tetragonal CoAgAl2 intermetallic in #123, AFM stacking of FM (100) layers by PBEsol => density ρ 6.711 g cm⁻³, average nearest-neighbor distance 2.544 angstrom
6H-ZnS in P63mc, -1.5% biaxial strain in the (0001) plane by Stillinger-Weber (force field) => mean atomic volume 19.5 A^3/atom; vs experiment: unstrained ZnS (8-layer polytype, P63mc): volume = 19.71 Å³/atom (diffraction)
hexagonal iron mononitride (FeN) in #194 by PET-OMat-S (machine-learned potential) => mean atomic volume 8.0 A^3/atom; vs experiment: volume = 7.29 Å³/atom (diffraction)
B2 AuCd in Pm-3m, +1% biaxial strain in the (110) plane by PBEsol => mean atomic volume 18.5 A^3/atom; vs experiment: unstrained AuCd (Pm-3m): volume = 18.30 Å³/atom (diffraction)
orthorhombic MoVGeSi3 in #38 by PBEsol => density ρ 6.294 g cm⁻³, average nearest-neighbor distance 2.587 angstrom, lattice parameter a 4.500 angstrom, b lattice parameter 4.514 angstrom, c lattice constant 7.892 angstrom, average V-site bond length (10 nearest neighbors) 2.608 angstrom
Fe2CoNi2 in R-3m by EAM (force field) => compression modulus 153 GPa
ZnSnO3 in P2/c, -2% biaxial strain in the (001) plane by MACE-MPA-0+D3(BJ) (machine-learned potential) => strain energy 6.836 meV atom⁻¹, mean biaxial stress (tension positive) -4.901 GPa
cubic calcium disilicide (CaSi2) in #225 by revPBE => DOS within ~0.2 eV of EF 0.471 states/eV per atom, energy relative to the R-3m phase 887.5 meV atom⁻¹